Calculated properties

DFT (r2SCAN) run on monoclinic Ag3In3SnSb (Pm) finished: lattice parameter a = 5.666 angstrom, length of lattice vector b = 4.545 angstrom, cell length c = 7.440 angstrom, volumetric mass density = 7.875 g cm⁻³, mean distance to the closest neighbouring atom = 2.831 angstrom, lattice parameter β (conventional cell) = 90.73 °
DFT-PBE run on monoclinic Ag7In3 (C2) finished: lattice parameter a = 10.21 angstrom, length of lattice vector b = 5.195 angstrom, cell length c = 7.888 angstrom, volumetric mass density = 9.429 g cm⁻³, mean distance to the closest neighbouring atom = 2.950 angstrom, lattice parameter β (conventional cell) = 112.2 °
DFT-PBE run on ZrTiN2 (P4/mmm) finished: lattice parameter a = 3.152 angstrom, cell length c = 4.436 angstrom, volumetric mass density = 6.294 g cm⁻³, mean distance to the closest neighbouring atom = 2.218 angstrom
DFT-PBEsol run on rhombohedral ordered ScAl1.5In1.5O6 (R3) finished: lattice parameter a = 5.199 angstrom, cell length c = 27.44 angstrom, volumetric mass density = 5.484 g cm⁻³, mean distance to the closest neighbouring atom = 1.956 angstrom
DFT (LDA) run on orthorhombic TiNbSi2 (Pmmm), uniaxial strain ∥ [010]: +1.5% finished: lattice parameter a = 3.489 angstrom, length of lattice vector b = 3.796 angstrom, cell length c = 4.406 angstrom, volumetric mass density = 5.604 g cm⁻³, mean distance to the closest neighbouring atom = 2.578 angstrom, shortest bond length from Nb to its first coordination sphere = 2.578 angstrom
DFT-PBEsol run on monoclinic gallia, (001) plane strained biaxially by +4.5% finished: lattice parameter a = 12.82 angstrom, length of lattice vector b = 3.187 angstrom, cell length c = 5.694 angstrom, volumetric mass density = 5.529 g cm⁻³, mean distance to the closest neighbouring atom = 1.889 angstrom, shortest bond length from Ga to its first coordination sphere = 1.845 angstrom [measured: Ga2O3 (C2/m): a = 4.982, c = 13.433 Å (298 K, on the paper's own axes); unstrained Ga2O3 (β, C2/m): density 5.88 g/cm³ (X-ray density)]
DFT-PBEsol run on Chevrel-phase Mo6SnS8 finished: lattice parameter a = 9.064 angstrom, cell length c = 11.34 angstrom, volumetric mass density = 5.870 g cm⁻³, mean distance to the closest neighbouring atom = 2.417 angstrom, shortest bond length from Mo to its first coordination sphere = 2.377 angstrom, longest Mo bond length in the first coordination shell = 2.750 angstrom [measured: a = 9.19, c = 11.34 Å]
PBE+D3(BJ) run on tetragonal WSe3 (tungsten triselenide) (P4/mbm), (001) plane strained biaxially by +0.75% finished: lattice parameter a = 11.89 angstrom, cell length c = 3.839 angstrom, volumetric mass density = 5.146 g cm⁻³, mean distance to the closest neighbouring atom = 2.310 angstrom, shortest bond length from Se to its first coordination sphere = 2.267 angstrom, longest Se bond length in the first coordination shell = 2.437 angstrom
DFT (r2SCAN) run on elpasolite cesium sodium yttrium chloride, under an applied pressure of 1 GPa finished: lattice parameter a = 10.58 angstrom, volumetric mass density = 3.308 g cm⁻³, mean distance to the closest neighbouring atom = 2.844 angstrom, shortest bond length from Y to its first coordination sphere = 2.611 angstrom, longest Y bond length in the first coordination shell = 2.611 angstrom, relative volume variation = -3.908 % [measured: Cs2NaYCl6 (Fm-3m) at ambient pressure: a = 10.732 Å (X-ray powder diffraction)]
DFT (r2SCAN) run on orthorhombic ordered Ta0.2Nb0.8N (Amm2), (001) plane strained biaxially by +1.5% finished: lattice parameter a = 2.922 angstrom, length of lattice vector b = 2.995 angstrom, cell length c = 25.34 angstrom, volumetric mass density = 9.322 g cm⁻³, mean distance to the closest neighbouring atom = 2.235 angstrom, shortest bond length from N to its first coordination sphere = 2.214 angstrom
r²SCAN+D3(BJ) run on Nb2WMoS8 (Pmm2), -2% biaxial strain in the (010) plane finished: lattice parameter a = 3.195 angstrom, length of lattice vector b = 12.24 angstrom, cell length c = 5.536 angstrom, volumetric mass density = 5.540 g cm⁻³, mean distance to the closest neighbouring atom = 2.406 angstrom, shortest bond length from W to its first coordination sphere = 2.395 angstrom
DFT-PBE run on trigonal CdHgAsCl (P3m1), under an applied pressure of 1.5 GPa finished: lattice parameter a = 4.484 angstrom, cell length c = 6.943 angstrom, volumetric mass density = 5.815 g cm⁻³, mean distance to the closest neighbouring atom = 2.611 angstrom, shortest bond length from Hg to its first coordination sphere = 2.523 angstrom, longest Hg bond length in the first coordination shell = 2.523 angstrom
DFT-PBEsol run on hexagonal ZrWC2 (P-6m2), uniaxial strain ∥ [1-100]: -1.2% finished: lattice parameter a = 3.014 angstrom, cell length c = 5.792 angstrom, volumetric mass density = 10.82 g cm⁻³, mean distance to the closest neighbouring atom = 2.222 angstrom, shortest bond length from Zr to its first coordination sphere = 2.356 angstrom, longest Zr bond length in the first coordination shell = 2.356 angstrom
DFT-PBEsol run on Pb4SSe2Te (Cm), -0.75% biaxial strain in the (100) plane finished: lattice parameter a = 14.51 angstrom, length of lattice vector b = 4.307 angstrom, cell length c = 7.449 angstrom, volumetric mass density = 8.300 g cm⁻³, mean distance to the closest neighbouring atom = 3.013 angstrom, shortest bond length from Se to its first coordination sphere = 3.036 angstrom
DFT-PBE run on trigonal TaCrMoC3 (P3m1) finished: lattice parameter a = 3.093 angstrom, cell length c = 7.347 angstrom, volumetric mass density = 9.953 g cm⁻³, mean distance to the closest neighbouring atom = 2.146 angstrom, shortest bond length from Mo to its first coordination sphere = 2.186 angstrom, longest Mo bond length in the first coordination shell = 2.192 angstrom
DFT-PBE run on hexagonal CsMgCl3 (P63/mmc), +1.5% uniaxial strain along [0001] finished: lattice parameter a = 7.435 angstrom, cell length c = 6.352 angstrom, volumetric mass density = 2.879 g cm⁻³, mean distance to the closest neighbouring atom = 2.766 angstrom, shortest bond length from Cl to its first coordination sphere = 2.527 angstrom, longest Cl bond length in the first coordination shell = 2.527 angstrom [measured: unstrained CsMgCl3 (P63/mmc): a = 7.269, c = 6.187 Å; unstrained CsMgCl3 (hexagonal, CsNiCl3 type, P63/mmc): density 3.07 g/cm³ (single crystal, directly measured density)]
DFT-PBEsol run on monoclinic Pb6S5Se (C2/m), under an applied pressure of 2 GPa finished: lattice parameter a = 13.12 angstrom, length of lattice vector b = 5.866 angstrom, cell length c = 8.302 angstrom, volumetric mass density = 8.126 g cm⁻³, mean distance to the closest neighbouring atom = 2.912 angstrom, shortest bond length from Se to its first coordination sphere = 2.933 angstrom
DFT (r2SCAN) run on orthorhombic H2MnFeO4 (Pmc21), under an applied pressure of 2 GPa finished: lattice parameter a = 3.034 angstrom, length of lattice vector b = 4.505 angstrom, cell length c = 9.718 angstrom, volumetric mass density = 4.420 g cm⁻³, mean distance to the closest neighbouring atom = 1.387 angstrom, shortest bond length from O to its first coordination sphere = 0.993 angstrom
DFT (r2SCAN) run on tetragonal RbCdSb (P4/nmm) finished: lattice parameter a = 4.931 angstrom, cell length c = 8.529 angstrom, volumetric mass density = 5.118 g cm⁻³, mean distance to the closest neighbouring atom = 3.223 angstrom, shortest bond length from Cd to its first coordination sphere = 2.987 angstrom, longest Cd bond length in the first coordination shell = 2.987 angstrom [measured: a = 4.823 Å (single crystal, 100 K, single-crystal X-ray diffraction)]
DFT-PBEsol run on tetragonal ordered In0.25Ga0.5Al0.25P (P-4m2), uniaxial strain ∥ [001]: +3% finished: lattice parameter a = 3.885 angstrom, cell length c = 11.48 angstrom, volumetric mass density = 3.883 g cm⁻³, mean distance to the closest neighbouring atom = 2.396 angstrom, shortest bond length from Ga to its first coordination sphere = 2.372 angstrom, longest Ga bond length in the first coordination shell = 2.384 angstrom
PBE+D3(BJ) run on monoclinic ordered SnS1.25Se0.75 (Cm), uniaxial strain ∥ [010]: +3% finished: lattice parameter a = 24.13 angstrom, length of lattice vector b = 3.846 angstrom, cell length c = 6.417 angstrom, volumetric mass density = 5.048 g cm⁻³, mean distance to the closest neighbouring atom = 2.606 angstrom, shortest bond length from Sn to its first coordination sphere = 2.571 angstrom
DFT-PBE run on tetragonal CrAu4 (I4/m) finished: lattice parameter a = 6.525 angstrom, cell length c = 4.085 angstrom, volumetric mass density = 16.04 g cm⁻³, mean distance to the closest neighbouring atom = 2.878 angstrom, shortest bond length from Cr to its first coordination sphere = 2.892 angstrom, longest Cr bond length in the first coordination shell = 2.915 angstrom
DFT-PBEsol run on Cs2YAgCl6 (I4/mmm) finished: lattice parameter a = 7.465 angstrom, cell length c = 10.55 angstrom, volumetric mass density = 3.814 g cm⁻³, mean distance to the closest neighbouring atom = 2.835 angstrom
DFT (LDA) run on orthorhombic PtNiGeSi (Pmn21), uniaxial strain ∥ [010]: -1.5% finished: lattice parameter a = 3.512 angstrom, length of lattice vector b = 5.402 angstrom, cell length c = 5.830 angstrom, volumetric mass density = 10.64 g cm⁻³, mean distance to the closest neighbouring atom = 2.384 angstrom, shortest bond length from Si to its first coordination sphere = 2.365 angstrom
DFT-PBEsol run on monoclinic WGePbO6 (P2) finished: lattice parameter a = 5.851 angstrom, length of lattice vector b = 5.528 angstrom, cell length c = 5.946 angstrom, volumetric mass density = 4.989 g cm⁻³, mean distance to the closest neighbouring atom = 1.796 angstrom, lattice parameter β (conventional cell) = 104.4 °
DFT-PBEsol run on orthorhombic SnSi2O6 (C222), uniaxial strain ∥ [010]: -1.2% finished: lattice parameter a = 5.222 angstrom, length of lattice vector b = 9.439 angstrom, cell length c = 5.912 angstrom, volumetric mass density = 3.087 g cm⁻³, mean distance to the closest neighbouring atom = 1.654 angstrom, shortest bond length from Si to its first coordination sphere = 1.616 angstrom
DFT-PBE run on monoclinic Os3NiSb3As5 (Pm), (001) plane strained biaxially by -2% finished: lattice parameter a = 5.507 angstrom, length of lattice vector b = 3.108 angstrom, cell length c = 12.94 angstrom, volumetric mass density = 10.27 g cm⁻³, mean distance to the closest neighbouring atom = 2.496 angstrom, shortest bond length from As to its first coordination sphere = 2.407 angstrom
PBE+U run on monoclinic Ca2V3O8 (C2/m) finished: lattice parameter a = 11.25 angstrom, length of lattice vector b = 6.246 angstrom, cell length c = 4.966 angstrom, lattice parameter β (conventional cell) = 111.1 °
DFT-PBE run on CuAu-ordered Al0.5Ga0.5As, (110) plane strained biaxially by -1.5% finished: lattice parameter a = 4.058 angstrom, cell length c = 5.650 angstrom, volumetric mass density = 4.402 g cm⁻³, mean distance to the closest neighbouring atom = 2.469 angstrom, shortest bond length from Ga to its first coordination sphere = 2.478 angstrom, longest Ga bond length in the first coordination shell = 2.478 angstrom
DFT-PBE run on cubic Dy6AuCd (Pm-3), under an applied pressure of 6 GPa finished: lattice parameter a = 5.855 angstrom, volumetric mass density = 10.63 g cm⁻³, mean distance to the closest neighbouring atom = 2.992 angstrom, ⟨d_NN⟩ (Dy site, 14-fold coordination) = 3.402 angstrom
DFT-PBE run on orthorhombic NbVW2Ge4Si4 (Pmmm) finished: lattice parameter a = 4.641 angstrom, length of lattice vector b = 4.652 angstrom, cell length c = 8.136 angstrom, volumetric mass density = 8.645 g cm⁻³, mean distance to the closest neighbouring atom = 2.649 angstrom, shortest bond length from W to its first coordination sphere = 2.652 angstrom
PBE+U run on hexagonal ordered Ba0.5Sr0.5CrO3 (P63/mmc) finished: lattice parameter a = 5.640 angstrom, cell length c = 9.330 angstrom